DFT results

crystal, symmetry, system, functional, calculated electronic band gap [eV], expt.
CuNbO₃, "R3̄, no. 148", -, evGW@r2SCAN, 2.13, CuNbO3 (C2/m): band gap 2.0 eV
TaGa₂Al (100) surface, "I4/mmm, no. 139", t_film = 15.2 Å, hybrid DFT (HSE06), 0.00, -
AgCuAu₂Sn₂ (001) surface, "Immm, no. 71", t_film = 13.5 Å, DFT (r2SCAN), 0.00, -
TaMo₃SeS₅Te₂, "Cm, no. 8", -, rev-vdW-DF2, 0.00, -
Si2C, P2/m, -, SCAN+rVV10, 0.00, -
Y₂Cu₂O₅ (010) surface, "C2/m, no. 12", t_film = 5.8 Å, r2SCAN+rVV10+SOC, 0.21, -
CaPS3, C2/m, -, r2SCAN+D3(BJ), 2.92, -
MnFe₂Ni₃ (101) surface, "P4/mmm, no. 123", t_film = 4.8 Å, hybrid DFT (HSE06), 0.00, -
Zr₃PdAu₂Zn₃, "P6̄2m, no. 189", -, HISS, 0.00, -
CaY₃, -, "thin (0001)-oriented layer, film thickness ca. 11 Å, {0001} surface in the underlying hexagonal setting, La substitution at the outermost Ca positions", DFT (LDA), 0.00, -
Ti₃Cu₂Ga (101) surface, "P4/mmm, no. 123", t_film = 10.8 Å, DFT-PBEsol, 0.00, -
SnHfSe3, P21/m, -, TASK, 0.49, -
BaNi₃Ga₂, "P1̄, no. 2", -, DFT-PBEsol, 0.00, -
Ca2AuO2Br, R-3m, "(11-20) surface, 9.4 Å film", DFT (LDA), 2.22, -
TaCuZn₂, "Cmmm, no. 65", -, HSE12s+SOC, 0.00, -
SnH₂F₂, "P2₁, no. 4", -, HSEsol, 4.47, -
Ru₄Ir₄Co, "I4/mmm, no. 139", -, hybrid DFT (HSE06), 0.00, -
AgCl, P42/mnm, "(100) surface, 3.5 Å film", HSE12, 3.70, bulk AgCl (Fm-3m): band gap 3.2 eV (298 K)
YCo₂Ge₂ (100) surface, "P4/nmm, no. 129", t_film = 6.0 Å, hybrid DFT (HSE06), 0.00, -
nickel diselenide (001) surface, "I4₁/amd, no. 141", t_film = 9.7 Å, hybrid DFT (HSE06), 0.00, -
Li₄Ga₄S₄Te₃Se, "P1, no. 1", -, B3LYP+SOC, 3.21, -
ScB₄ (100) surface, "P4/mbm, no. 127", t_film = 13.8 Å, hybrid DFT (HSE06), 0.00, -
zinc germanium dinitride (112̄0) surface, "R3m, no. 160", t_film = 8.0 Å, DFT (r2SCAN), 0.59, bulk ZnGeN2 (Pna21): band gap 3.3 eV (approximate value)
In₃P₂As, "C2, no. 5", -, HSEsol, 0.91, -